DFT results

compound	symmetry	system	expt.	theory	remark	result
AgSnBi2Te4	P2/m, No. 10	-	-	PET-MAD-S 1.6 (machine-learned potential)	-	volume 31.5 Å³/atom
Na3CrH6	C2/m, No. 12	-	-	mBJ	-	onset of strong absorption (10 per μm) 5.260 eV; reflectance at 589 nm 5.750 %; refractive index at 589 nm 1.631; extinction coefficient at 589 nm 0.000; refractive index at 193 nm 2.342; extinction coefficient at 193 nm 1.348
TiCoRhSi	Cmmm	at 5 GPa	-	DFT (r2SCAN)	-	lattice constant a 5.456 Å; lattice constant b 6.643 Å; lattice constant c 10.90 Å; density 7.996 g/cm³; mean distance to the nearest neighbour 2.532 Å; shortest distance from Si to its first shell of neighbours 2.512 Å
ScFeAl2	Cmcm, No. 63	spins alternating (001) planes	-	optPBE-vdW	doubtful: it includes the strain energy of another functional's geometry	energy relative to the ferromagnetic start -0.17 meV per Fe atom
CrFe2Ni5	I4/mmm, No. 139	-3% biaxial strain in the (001) plane	-	SCAN+rVV10	-	density of states within about 0.2 eV of the Fermi level 0.867 states/eV per atom; spin polarisation near the Fermi level -4.22 %; largest spin moment on one atom 2.731 μB
Mn2CoSn	F-43m, No. 216	-	-	DFT (r2SCAN)	-	density of states within about 0.2 eV of the Fermi level 0.222 states/eV per atom; mean Fermi velocity 7.747 10⁵ m/s; spin polarisation near the Fermi level 47.67 %; largest spin moment on one atom 3.831 μB
CrWB8	Pmn21	at 8 GPa	-	DFT-PBEsol	-	volume 7.7 Å³/atom
Ga6AsBi5	R3, No. 146	-	-	PET-OMAD-S (machine-learned potential)	without LO-TO splitting	top optical phonon 215 cm-1
Zn7S5SeTe	R3m, No. 160	+1% uniaxial strain along [0001]	-	PET-MAD-S 1.6 (machine-learned potential)	-	volume 21.3 Å³/atom
CsCrSe2	R-3m, No. 166	-	-	WC	-	theoretical band gap 0.87 eV
Ca2FeRh3	R-3m, No. 166	-	-	DFT (r2SCAN)	not the ground state; doubtful: it includes the strain energy of another functional's geometry	energy of formation -0.35 eV/atom
Fe3B (triiron boride)	I-42m, No. 121	+3% biaxial strain in the (001) plane, other dimensions held	-	DFT (r2SCAN)	-	density of states within about 0.4 eV of the Fermi level 0.565 states/eV per atom; spin polarisation near the Fermi level -35.78 %; largest spin moment on one atom 2.576 μB
TiB	Pnma	-	volume = 10.67 Å³/atom (diffraction)	MS-B86bl	-	volume 10.7 Å³/atom
C12H12N2Te2	P-1, No. 2	at 2 GPa	-	mBEEF	-	theoretical smallest direct gap 1.646 eV
Nb2TiGeC4	P3m1, No. 156	-	-	DFT (r2SCAN)	-	volume 13.4 Å³/atom
ordered Si0.5Sn0.5	P3m1, No. 156	-	-	DFT (r2SCAN)	-	volume 27.2 Å³/atom
BiBr3 (bismuth bromide)	P21/c, No. 14	-1% uniaxial strain along [010]	unstrained BiBr3 (C2/m): volume = 36.37 Å³/atom (diffraction)	PET-OMat-S+D3(BJ) (machine-learned potential)	-	volume 35.2 Å³/atom
TiSn3SSe7	P3m1, No. 156	-	-	rVV10	-	energy of formation -0.49 eV/atom
Ni8N	Fm-3m, No. 225	-	-	DFT-PBEsol	-	longitudinal speed of sound in a polycrystal 6.053 km/s; transverse speed of sound in a polycrystal 2.887 km/s; elastic Debye temperature 448.3 K
GdAgOSe	P4/nmm, No. 129	-	-	optB86b-vdW+U	-	largest spin moment on one atom 6.846 μB
Lu6As3Sb2Bi	C2/m, No. 12	-	-	DFT (r2SCAN)	-	density 9.297 g/cm³; mean distance to the nearest neighbour 2.904 Å; lattice constant a 18.25 Å; lattice constant b 4.155 Å; lattice constant c 8.384 Å; β of the conventional cell 103.9 °
SrZn2O3	Immm	-	-	RPA@r²SCAN	-	energy of formation -2.14 eV/atom
Sn7C3	Cm, No. 8	-	-	PET-OMAD-S (machine-learned potential)	-	bulk modulus 46 GPa
ordered Be2MgSe0.5Te2.5	Cm, No. 8	-	-	DFT (r2SCAN)	-	volume 25.1 Å³/atom